Simulation summary

At the HSE06+BSE level, GeZr2O6 (Cm) (keeping the HfZr2O6 lattice) shows an exciton binding energy (lowest direct state) of 0.622 eV and a RI at 589 nm (incl. excitons) of 2.147. According to TASK, Bi2Se3 (P-421c) has a calculated lowest direct bandgap of 1.752 eV. As measured, Bi2Se3 (tetradymite, R-3m) has a band gap of 0.27 eV (298 K). According to HSE06, CuZn2GaTe4 (I-42m) (under biaxial strain of -0.8% in the (100) plane) has a calculated bandgap of 1.70 eV. According to PBEsol0, Cd2PbS2Se (P1) (on the lattice of Cd2HgS2Se) has a calculated bandgap of 1.92 eV. According to GFN1-xTB (tight binding), B5N2P2As (I-4m2) has a lowest optical phonon frequency at Γ (imaginary shown as negative) of 164.4 cm-1. At the HSE06 level, CuIn3As2Se2 (P-4m2) shows an average volume per atom of 26.6 A^3/atom. At the HSE06 level, Mo2GeSi3 (Amm2) shows a formation enthalpy of -0.44 eV per atom. At the PET-OMAD-S (machine-learned potential) level, ordered SrS0.5Se0.5 (R-3m) (remark: without LO-TO splitting) shows a highest-frequency Γ mode without LO–TO splitting of 207 cm-1. At the PET-OMat-S (machine-learned potential) level, In2BP2Sb (P3m1) (remark: doubtful: the cell is unstable against strain in DFT) shows a bulk elastic modulus of 51 GPa. According to r2SCAN, ScPO4 (P21/c) has an average volume per atom of 9.2 A^3/atom. Measurements on ScPO4 (I41/amd) find a volume of 10.43 Å³/atom (diffraction). According to PBEsol, TaW4N5 (Amm2) has a bulk elastic modulus of 397 GPa. According to r2SCAN+rVV10, KAgZn3S2O2 (Cm) has a formation enthalpy of -1.06 eV per atom.